Calculated properties

Compound & Space group & System & Method & Mean atomic volume [Å^3/atom] & observed \\
\hline
cubic CsCdCl3 & Pm-3m & -1.5% biaxial strain in the (001) plane & GGA-PBEsol & 27.8 & unstrained CsCdCl3 (Pm-3m): volume 28.12 Å³/atom (diffraction) \\